According to r2SCAN+rVV10, intermetallic PtNiCu2 [I-4m2] has a resistivity times mean free path, ρλ (along c) of 13.12 10⁻¹⁶ Ω m² and an energy relative to the P4/mmm structure of 0.96 meV/atom.
At the PET-MAD-S 1.6 (machine-learned potential) level, Rb2SCl4IBr [I4mm] shows a volume of 30.6 Å³ per atom.
According to r2SCAN, Hf3ScTi4Sb4 [I4mm] (remark: without LO-TO splitting) has a highest zone-center phonon of 314 cm⁻¹.
At the LDA level, intermetallic ZnZr2Sn [I4/mmm] (lattice parameters set to MgZr2Sn values) shows a density of states within about 0.2 eV of the Fermi level of 0.615 states/eV per atom and a mean Fermi velocity of 4.607 10⁵ m/s.
According to r2SCAN, Cd3Mg2STe4 [R3m] (remark: without LO-TO splitting) has a highest zone-center phonon of 360 cm⁻¹.
According to HSE06+D3(BJ), zirconium sulfide (ZrS2) [R-3m] (pressure: 2 GPa) has a volume of 21.0 Å³ per atom.
At the r2SCAN level, magnesium nickel oxide (Mg2NiO3) [Immm] (-1% [100] uniaxial strain) shows a highest zone-centre vibration of the computed cell of 572.2 cm⁻¹, a largest spin moment on one atom of 1.635 μB, an energy relative to the unstrained cell of 0.924 meV/atom and a uniaxial stress, positive in tension of -3.235 GPa.
According to WC, L12 PtNi3 [Pm-3m] has a density of states within about 0.2 eV of the Fermi level of 1.649 states/eV per atom, a mean Fermi velocity of 2.529 10⁵ m/s, a spin polarisation near the Fermi level of -61.46 % and a largest spin moment on one atom of 0.694 μB.
At the HSE06 level, calcium copper oxide (Ca2CuO3) [Immm] (biaxial ε∥ = -2%, (100) plane) shows a density of states within about 0.2 eV of the Fermi level of 0.084 states/eV per atom, an energy relative to the unstrained cell of 12.18 meV/atom and a mean in-plane stress, positive in tension of -8.097 GPa.
According to PBEsol, Pb3SiO6 [R-3] has a volume of 12.5 Å³ per atom.
According to PBEsol+SOC, Ag2FeSiS4 [Fmm2] has a magnetic moment of 0.00 μB per atom.
At the PBEsol level, Ti4GeSi7 [P4mm] shows a density of states within about 0.4 eV of the Fermi level of 0.792 states/eV per atom.
At the PET-OMat-S+D3(BJ) (machine-learned potential) level, TiVSn2O8 [Immm] shows an elastic Debye temperature of 602.4 K.
In experiments on unstrained BaTiO3 (P4mm), the band gap is 3.1 eV (powder, diffuse reflectance). According to r2SCAN, orthorhombic BaTiO3 (sheared by +1.12% between the [100] and [001] axes) has a calculated band gap of 2.74 eV.
At the HISS level, PtPN [P213] shows a calculated band gap of 2.72 eV.
At the r2SCAN level, SnGe3Si6 [R3m] (biaxial ε∥ = +1.2%, (0001) plane) shows a lowest optical phonon at the zone centre (negative if imaginary) of 51.65 cm⁻¹.